Formula; Space group; Case; Functional; Remark; Result; lab value
HfSiC2; R3m; (11-20) surface, 8.2 Å film; GGA-PBE; -; ionization potential (IP) 3.8 eV; -
K6Si2O7; P2_1/c; F_O defect (site 3 of 4), 1 in 14; GGA-PBEsol; -; substitution energy 1.3 eV; -
Hg3ZnSe2S2; Pm; -; Stillinger-Weber (force field); -; bulk modulus B 64 GPa; -
scheelite-type sodium perrhenate; -; -; GGA-PBEsol; doubtful: the run may have ended in a false, metastable or unconverged electronic or spin state; one-third of the trace of the high-frequency dielectric tensor 3.742; -
L12 PtNi3(111) surface; -; 8.3 Å film; GGA-PBE; doubtful: it includes the strain energy of another functional's geometry; surface energy 1.7 J m-2; -
GeSi2O6; C2; V_O⁰ defect (site 1 of 3), 36-atom cell, from the pure elements; SCAN; doubtful: it includes the strain energy of another functional's geometry; formation energy E_f 4.4 eV; -
fluorite-type cobalt disilicide(111) surface; -; 18.6 Å film; GGA-PBE; -; surface energy 1.5 J m-2; -
Zn5Se4Te; I-4m2; (100) surface, 8.1 Å film; BLYP+D3(BJ); -; electron affinity 3.3 eV; -
ReVS3Te; Pmn2_1; -; HSE03; -; calculated bandgap 0.6 eV; -
tetragonal lanthanum oxychloride; P4/nmm; Te_Cl defect, 1 in 8; r2SCAN meta-GGA; -; "total spin moment ms of the cell 1 μB; largest single-site spin moment (m_max) 0.406 μB"; -
MgPbO3; R3c; Cu_Mg defect, 1 in 8; r2SCAN meta-GGA; -; "total spin moment ms of the cell 1.074 μB; largest single-site spin moment (m_max) 0.767 μB"; -
Ta2O5 (tantala); Cmmm; (110) facet, 11.0 Å film; DFT-LDA; -; calculated bandgap 2.3 eV; Ta2O5 (phase not stated): band gap = 4.0 eV (n-type)
coesite (silica); -; -; rSCAN; doubtful: it includes the strain energy of another functional's geometry; ΔHf -3.1 eV/atom; formation enthalpy = -906 kJ/mol (coesite)
hexagonal lanthana(0001) surface; -; 18.1 Å film; HSE06@PBE; -; electron affinity 0.9 eV; La2O3 (P-3m1): electron affinity = 1.9 eV
BN; F-43m; Zn replacing B, 12.5% Zn doping; PBE+D3; doubtful; "total spin moment ms of the cell 0.488 μB; largest single-site spin moment (m_max) 0.087 μB"; -
In3Al3P2Sb4; P3m1; V_P⁰ defect (site 2 of 2), 36-atom cell, from the pure elements; r2SCAN meta-GGA; doubtful; formation energy E_f 2.9 eV; -
B2 RuAl; Pm-3m; (110) surface, 12.6 Å film; GGA-PBEsol; -; "mean nearest-neighbor separation 2.567 Å; slab thickness d between the centres of the outermost atoms 10.49 Å; minimum nearest-neighbour distance 2.562 Å"; -
ordered Sn0.5Si0.5O2(110) surface; C222_1; 10.2 Å film; GGA-PBEsol; -; electron affinity 5.8 eV; -
2H-tungsten disulfide; -; two-dimensional (2D) nanosheet, 2 layers; GGA-PBE; -; calculated bandgap 1.4 eV; WS2 (monolayer, P63/mmc): band gap = 2.41 eV (monolayer, 20 K, reflectance contrast spectroscopy)
IrAl; -; film, in (110) orientation,, about 11 Å thick, with W for the outermost Al; LDA (VWN); -; DOS near EF (about ±0.2 eV) 0.660 states/eV per atom; -
CdHgSSe(11-20) surface; R3m; 8.4 Å film; DFT-LDA; -; ionization potential (IP) 5.7 eV; -
ordered SnS1.4Se0.6; Cm; two-dimensional (2D) nanosheet, 1 layer; PBE+D3(BJ); -; cleavage energy Ecl 0.3 J m-2; -
HfPdSi(001) surface; Pnma; 7.5 Å film; GGA-PBEsol; -; work function Φ 4.0 eV; -
GeSi2N4; Pm; -; HSE06@PBE; -; "calculated widest DOS gap near the Fermi level EF 5.255 eV; calculated gap between the highest occupied and lowest unoccupied levels 5.255 eV"; -